Calculated properties

r2SCAN+rVV10 gives Th5AuSiAs3 (Imm2) a rigidity modulus of 46 GPa and an E-modulus of 120 GPa.
r2SCAN+U gives Th2W2O7 (Fd-3m) a rigidity modulus of 87 GPa and an E-modulus of 228 GPa.
r2SCAN+U gives NiRuSbO6 (Cmmm) a rigidity modulus of 93 GPa and an E-modulus of 242 GPa.
r2SCAN+rVV10 predicts that GdHBr (R-3m) has a rigidity modulus of 16 GPa and an E-modulus of 40 GPa.
r²SCAN gives Ca3Si4 (P63/m) a rigidity modulus of 44 GPa and an E-modulus of 107 GPa.
r²SCAN predicts that Sc2Mn3Ru (P63/mmc) has a rigidity modulus of 56 GPa and an E-modulus of 141 GPa.
r²SCAN gives Ti2Cu3Al (P63/mmc) a rigidity modulus of 74 GPa and an E-modulus of 188 GPa.
r2SCAN+rVV10 gives ZnSn2As2 (I41/amd) a rigidity modulus of 28 GPa and an E-modulus of 73 GPa.
r2SCAN+rVV10 predicts that cinnabar-type HgSe has a rigidity modulus of 14 GPa and an E-modulus of 36 GPa. Experimentally, HgSe (F-43m) has a shear modulus of 14.8 GPa (isotropic average of measured elastic constants).
r²SCAN predicts that CaNb3O6 (Immm) has a rigidity modulus of 95 GPa and an E-modulus of 244 GPa.
r²SCAN gives Pd6Sn2Ge (P-62m) a rigidity modulus of 43 GPa and an E-modulus of 117 GPa.
r²SCAN predicts that LaTh4N5 (I4/m) has a rigidity modulus of 86 GPa and an E-modulus of 222 GPa.
r2SCAN+U gives cavoite (CaV3O7) a rigidity modulus of 39 GPa and an E-modulus of 96 GPa.
GGA-PBEsol predicts that FeRu (P63/mmc) has a rigidity modulus of 182 GPa and an E-modulus of 445 GPa.
r²SCAN predicts that BaRuF5 (P212121) has a rigidity modulus of 19 GPa and an E-modulus of 50 GPa.
r2SCAN+U predicts that Fe2MoO6 (P42/mnm) has a rigidity modulus of 96 GPa and an E-modulus of 250 GPa.
r2SCAN+rVV10 predicts that LiBaCuGeSe4 (I-4) has a rigidity modulus of 19 GPa and an E-modulus of 49 GPa.
r²SCAN predicts that V3C2 (Cmcm) has a rigidity modulus of 173 GPa and an E-modulus of 433 GPa.
r²SCAN gives FeNb5O14 (P-1) a rigidity modulus of 56 GPa and an E-modulus of 150 GPa.
r²SCAN gives BaSi2As2 (P42mc) a rigidity modulus of 38 GPa and an E-modulus of 92 GPa.
r²SCAN predicts that Zr10MoBi5 (I422) has a rigidity modulus of 50 GPa and an E-modulus of 130 GPa.
r²SCAN gives HfN (P63/mmc) a rigidity modulus of 179 GPa and an E-modulus of 441 GPa. Experiment gives HfN (Fm-3m) a Young's modulus of 420 GPa (ceramic, 298 K, stoichiometric, porosity unknown). Experiment gives HfN (cubic, Fm-3m) a shear modulus of 202 GPa.
r²SCAN predicts that Li2VMo3N6 (P63/mcm) has a rigidity modulus of 190 GPa and an E-modulus of 457 GPa.
r2SCAN+U gives Mn3WO6 (R-3) a rigidity modulus of 49 GPa and an E-modulus of 133 GPa.